Simulation summary

| compound | symmetry | case | lab value | theory | remark | calculated bandgap energy [eV] |
|---|---|---|---|---|---|---|
| FrRbAg2Te2 | P-3m1 | - | - | HISS | - | 1.54 |
| ordered Sc0.5Al0.5N | P-4m2 | +2% biaxial strain in (110), no Poisson relaxation | - | HSE06 hybrid DFT | - | 3.38 |
| BeMgCd2Te2Se2 | Cmm2 | - | - | HSE06 hybrid DFT | - | 1.96 |
| Sc3Rh3Ge2Si | P-62m | - | - | HSE06 hybrid DFT | - | 0.00 |
| BaCd2O3 | P-3m1 | - | - | HLE16 | - | 1.97 |
| HfZrGe2O8 | Cm | - | - | HSE06 hybrid DFT | - | 5.53 |
| Zn2PN3 | Cmc2_1 | - | band gap = 3.7 eV (powder, diffuse reflectance) | r2SCAN+D4 | - | 3.12 |
| Li3SbS4 | P-43m | - | - | HSE06 hybrid DFT | - | 2.36 |
| AlBN2 | Pm | -1% axial strain in the [100] direction | - | GLLB-SC | - | 3.34 |
| Mg2SSe | I-42d | - | - | r2SCAN+D3(BJ)-ATM | - | 3.63 |
| TiNiAl2 | P4/mmm | - | - | HSEsol | - | 0.00 |
| FeCo2In2Ga2 | Fmmm | - | - | DFT (PBEsol) | doubtful | 0.00 |
| HfZrMo2Si2 | Cm | on the lattice of HfZrTa2Si2 | - | HSE06 hybrid DFT | - | 0.00 |
| Pt2NiAl | P4/mmm | - | - | HSE12 | - | 0.00 |
| Cd4ZnSTe4 | R3m | - | - | HSE06 hybrid DFT | - | 1.14 |
| copper metavanadate | P-1 | - | - | TPSSh | - | 2.20 |